| formula | space group | case | theory | remark | result | measured |
|---|---|---|---|---|---|---|
| Na4Eu2GeAs4 | Cc, monoclinic | - | PBE+U | - | maximum atom-resolved spin moment 6.750 Bohr magnetons | - |
| ZnSiN2 (zinc silicon nitride) | R3m, rhombohedral | - | LDA | - | softest optical mode frequency at q = 0 (negative if unstable) 164.0 cm⁻¹ | - |
| La3YO6 | Pm, monoclinic | under biaxial strain of -1.5% in the (001) plane | BLYP | - | average volume per atom 16.6 Å³/atom | - |
| B27 titanium monosilicide | - | ε_[010] = -3.6%, uniaxial | SevenNet-0 (machine-learned potential) | - | strain energy 5.935 meV/atom; stress along the uniaxial loading direction (positive for tension) -3.349 GPa | - |
| WTi3Si3Ge | Pm, monoclinic | under biaxial strain of +1.2% in the (001) plane | r²SCAN | - | average volume per atom 15.3 Å³/atom | - |
| Nb6Mn3Ni3C2 | Imm2, orthorhombic | - | GGA-PBE | - | unit cell dimension a 8.051 Å; b-axis lattice constant 8.076 Å; unit-cell edge length c 11.42 Å | - |
| PtNiGeSi | Pm, monoclinic | under biaxial strain of +2% in the (010) plane | RPBE | - | density of states within about 0.2 eV of the Fermi energy 0.382 states/eV per atom | - |
| silver monoiodide-IV | - | - | PBE+D3 | without LO-TO splitting | ω_max(Γ) 120 cm⁻¹ | AgI (P63mc): highest zone-centre phonon = 112 cm⁻¹ (nanostructure, Raman scattering) |